DFT results

LiSi2N3 (space group Cmc21), (110) slab, 13.7 Å thick layer by HSE06@PBE -> calculated smallest direct gap 5.278 eV
galena (PbS), (001) slab, 9.0 Å thick layer by DFT-HSE06 -> calculated smallest direct gap 1.538 eV; vs lab value: bulk PbS (rocksalt, Fm-3m): smallest direct gap 0.41 eV (300 K, direct)
Sc3AlN4 (space group R-3m) by DFT-PBE -> calculated smallest direct gap 1.522 eV
SrCd2As2 (space group P-3m1), (10-11) surface, 6.8 Å film by HSE06@PBE -> calculated smallest direct gap 1.384 eV
ordered Mg0.5Zn0.5O (space group R3m) by HSEsol -> calculated smallest direct gap 3.172 eV; vs lab value: Mg0.5Zn0.5O (alloy, P63mc): band gap 4.5 eV (film)
1T-HfS2 (space group P-3m1), 2D slab, 3-layer by DFT (LDA) -> calculated smallest direct gap 1.781 eV
rutile GeO2, (110) slab, 9.4 Å thick layer by HSE06@PBE -> calculated smallest direct gap 3.060 eV; vs lab value: bulk GeO2 (rutile, P42/mnm): band gap 4.6 eV
zircon-type ThGeO4, (110) slab, 12.8 Å thick layer by DFT-r2SCAN -> calculated smallest direct gap 4.178 eV
FeTi2P2Cl2 (space group Cm), (010) slab, 8.2 Å thick layer by DFT-PBEsol (remark: doubtful: the gap is so narrow that the bands may be crossed or inverted) -> calculated smallest direct gap 0.057 eV
Ga2AlNP2 (space group Cm) by PBE0@PBE -> calculated smallest direct gap 1.865 eV
Cd2PI (space group P3m1), (11-20) slab, 6.5 Å thick layer by HSE06@PBE -> calculated smallest direct gap 2.284 eV
ScGe2SbS5 (space group P3m1), 2D slab, layer count 1 by DFT-HSE06 -> calculated smallest direct gap 1.165 eV